| crystal | symmetry | case | theory | remark | highest zone-center phonon [cm-1] | experiment |
|---|---|---|---|---|---|---|
| orthorhombic Lu4PbBaO8 | Amm2 | (001)-plane biaxial strain: +3%, cell clamped out of plane | DFT-PBEsol | without LO-TO splitting | 524 | - |
| orthorhombic Sc3SeP2 | Immm | - | DFT-PBEsol | without LO-TO splitting | 341 | - |
| rhombohedral MoCr3Nb2 | R-3m | (0001)-plane biaxial strain: +1%, cell clamped out of plane | DFT-PBEsol | without LO-TO splitting | 388 | - |
| monoclinic Ag2GeS3 | Cc | (010) biaxial strain, ε = +1% | DFT-r2SCAN | without LO-TO splitting | 411 | - |
| rhombohedral Al3NiW2 | R-3m | - | DFT-r2SCAN | without LO-TO splitting | 608 | - |
| orthorhombic NiRhRuTa | Pmmm | - | DFT-PBEsol | without LO-TO splitting | 241 | - |
| tetragonal NaSbTe2 | P4mm | - | DFT-PBEsol | without LO-TO splitting | 179 | - |
| orthorhombic Zn2La3 | Immm | - | DFT-r2SCAN | without LO-TO splitting | 144 | - |
| cubic SnTi3 | Pm-3m | uniaxial [111] strain of +0.5% | DFT-PBEsol | without LO-TO splitting | 248 | - |
| rhombohedral niobium disulphide (NbS2) | R-3m | (0001)-plane biaxial strain: -1.5%, cell clamped out of plane | HSE06+D3(BJ) | without LO-TO splitting | 447 | unstrained NbS2 (3-layer polytype, R3m): highest zone-centre phonon 450 cm⁻¹ (Raman spectroscopy) |
| orthorhombic CdCu2GeS2Se2 | Fmm2 | - | HISS | without LO-TO splitting | 380 | - |
| orthorhombic BiInCdMg | Pmmm | - | DFT-r2SCAN | without LO-TO splitting | 169 | - |
| tetragonal MoHf2 | I4/mmm | using the Ti2Mo cell parameters | DFT-HSE06 | without LO-TO splitting | 203 | - |
| MgZrCo4 | F-43m | - | PET-OMat-S (machine-learned potential) | without LO-TO splitting | 317 | - |
| rhombohedral chromium silicon telluride (CrSiTe3) | R-3 | uniaxial [1-100] strain of +1.6% | rVV10 | without LO-TO splitting | 483 | unstrained CrSiTe3 (R-3): highest zone-centre phonon 518.4 cm⁻¹ (single crystal, high-resolution Raman) |
| monoclinic BiSb3O8 | C2 | (001) biaxial strain, ε = +3% | DFT-PBEsol | without LO-TO splitting | 718 | - |